DFT results

monoclinic HfMo2O8 (C2/c, #15), +1% (001) biaxial strain | PBEsol | strain-induced change in total energy: 1.538 meV/atom | direction-averaged in-plane stress σ_ip (positive for tension): 1.887 GPa
quaternary Heusler MnFeCoSi | BLYP | maximum local spin moment: 2.599 μB; vs expt.: ordered moment = 2.22 μB (polycrystal, for Mn, 295 K, XMCD sum rules)
V2AlC (R3m, #160) | WC | computed band-gap energy: 0.0 eV; vs expt.: V2AlC (MAX phase): band gap = 0 eV (metallic, no gap)
HgZn3Se4 (R3m) | PBEsol | wavenumber of the lowest-lying optical phonon at the Brillouin zone centre (negative if imaginary): 23.83 cm^-1
Rb2LaBiTe3S (Pm, #6) | LDA | harmonic mean of the directional hole effective masses: 0.626 m_e | mixing enthalpy with respect to P2/m Rb2LaBiTe4 and P2/m Rb2LaBiS4: 8.964 meV/atom
Ti4Pt (R-3m) | PBEsol | enthalpy of formation: -0.5 eV/atom
Hf4CuZn (P4/mmm, #123) | MACE-MPA-0 (machine-learned potential) | C44: 86.73 GPa | Poisson's ratio (Voigt–Reuss–Hill average): 0.296 | longitudinal sound velocity v_l (polycrystalline): 3.966 km s⁻¹ | v_t (polycrystal): 2.136 km s⁻¹ | elastic Debye temperature θ_D: 264.8 K
KAg2InCl6 (R-3, #148) | r2SCAN | ε(0): 6
CaGa2Se4 (P-42m, #111) | PBEsol | C11: 46.91 GPa | C12: 43.05 GPa | C13: 22.64 GPa | C33: 50.72 GPa | C44: -3.58 GPa
Cd6ZnS2Se5 (R3m, #160) | Stillinger-Weber (force field) | C44: 29.31 GPa | Poisson's ratio (Voigt–Reuss–Hill average): 0.258 | longitudinal sound velocity v_l (polycrystalline): 4.320 km s⁻¹ | v_t (polycrystal): 2.466 km s⁻¹ | elastic Debye temperature θ_D: 275.1 K
Sc2ZnTiO6 (R-3) | MS-B86bl | V/N: 12 Å³ per atom
CdPbPAs (R3m, #160) | OFR2 | computed band-gap energy: 0.0 eV